DFT results

compound  case  method  remark  highest zone-center phonon frequency [cm⁻¹]  experiment
cadmium telluride  ε_biax = +2% in the (001) plane, all other strains zero  PET-MAD-S 1.6 (machine-learned potential)  without LO-TO splitting  125  unstrained CdTe (F-43m): highest zone-centre phonon = 141 cm⁻¹ (Raman scattering)